Computed values

1. CuTlS2 [P-4m2]: BEEF-vdW formation energy -0.2 eV per atom; vs experimental value: CuTlS2 (phase not stated): formation enthalpy -98.6 kJ/mol, or -0.255 eV/atom (298 K, EMF)
2. beryllium diphosphide [P21/c, No. 14], biaxial ε∥ = +0.5%, (010) plane: r2SCAN (remark: doubtful) electron effective mass 0.48 electron masses
3. As1 Cu1 Zn1 [P63mc, No. 186], biaxial ε∥ = -3%, (11-20) plane: r2SCAN strain normal to the (11-20) plane 2.249 %
4. La2 O6 Sb1 Sc1 [R3, No. 146]: r2SCAN (remark: doubtful) electron effective mass 4.02 electron masses
5. Ba2 Ca1 O6 Ta1 [C2/m, No. 12], biaxial ε∥ = +1%, (001) plane: PBEsol volume 15 Å³ per atom
6. Y2O [P-3m1], on the lattice of Sc2O: SevenNet-l3i5 (machine-learned potential) elastic constant C11 170.4 GPa, elastic constant C12 76.12 GPa, elastic constant C13 125.2 GPa, elastic constant C33 88.14 GPa, elastic constant C44 25.76 GPa
7. Co1 In2 [Fddd, No. 70], [001] axis strained uniaxially by +0.75%: HISS calculated band gap 0.0 eV
8. Ag4 Cd2 Ge1 S8 Si1 [Pm, No. 6], biaxial ε∥ = -2%, (001) plane: HSE06 calculated smallest direct gap 2.087 eV, energy relative to the unstrained cell 4.767 meV/atom, mean in-plane stress, positive in tension -1.547 GPa
9. Al4 Cu2 Nb1 Ta1 [C2, No. 5]: r2SCAN density of states within about 0.4 eV of the Fermi level 0.654 states/eV per atom
10. Sc8Si4TeSe3 [R-3m]: PET-OMat-S (machine-learned potential) bulk modulus 71 GPa
11. LaPt2Zn2 [P4/mmm]: MACE-MPA-0 (machine-learned potential) shear modulus (Hill average) 29.36 GPa, Young's modulus (Hill average) 79.95 GPa, elastic constant C11 136.4 GPa, elastic constant C12 46.54 GPa, elastic constant C13 87.27 GPa, elastic constant C33 199.3 GPa
12. GdSH [P4/nmm], at 6 GPa: r2SCAN calculated band gap 0.0 eV
13. Al3 Ir1 Ta2 [P63/mmc, No. 194]: PBEsol volume 15 Å³ per atom
14. Ti4PtGa [I422], +2.4% biaxial strain in the (110) plane: PBEsol volume 16 Å³ per atom
15. Al1 Ir1 Li1 Ta1 [F-43m, No. 216]: PBEsol bulk modulus 190 GPa
16. gadolinium vanadate [I41/amd, No. 141], [110] axis strained uniaxially by +1.5%: PBEsol volume 14 Å³ per atom; vs experimental value: unstrained GdVO4 (I41/amd): volume 13.63 Å³/atom (diffraction)